[r2SCAN meta-GGA] bcc Au: volume = 17.9 Å³ per atom [measured: Au (Fm-3m): volume = 16.88 Å³/atom (293 K, diffraction)]
[DFT (PBEsol)] Cr2SeTe (Amm2, orthorhombic), (100) plane strained biaxially by -1.5%: volume = 19.0 Å³ per atom
[DFT (PBE)] In2SbAs (P3m1, trigonal): volume = 32.7 Å³ per atom
[rigid-ion Morse (force field)] TiSi2GeO8 (P-1, triclinic), at 4 gigapascals: volume = 9.0 Å³ per atom